With MACE-MPA-0+D3(BJ) (machine-learned potential), we obtain for Na2MnSiSe4 (space group P-4) (remark: doubtful: it relaxed to a cell whose proportions differ from the given one's by over 8%) an average volume per atom of 24 A^3/atom. Calculations on YRuIr (space group Imma) with r2SCAN meta-GGA yield an average volume per atom of 18 A^3/atom. With DFT (PBEsol), we obtain for Sc4PtAg2Ga (space group R-3m) an average volume per atom of 18 A^3/atom. Calculations on LaTaP2 (space group R-3m) with r2SCAN-L yield an average volume per atom of 21 A^3/atom. With SevenNet-l3i5 (machine-learned potential), we obtain for yavapaiite-type SrGeP2O8 (space group C2/m) an average volume per atom of 13 A^3/atom. When SrGeP2O8 (C2/c) is measured, the volume is 12.17 Å³/atom (293 K, diffraction). With SevenNet-l3i5 (machine-learned potential), we obtain for YSb2O4Cl (space group P4/mmm) an average volume per atom of 16 A^3/atom. With DFT (PBEsol), we obtain for Zr2VW3 (space group P4/mmm) an average volume per atom of 17 A^3/atom. Calculations on Mo2VSe2Te4 (space group P3m1) (-1% (0001) biaxial strain) with vdW-DF2 yield an average volume per atom of 28 A^3/atom.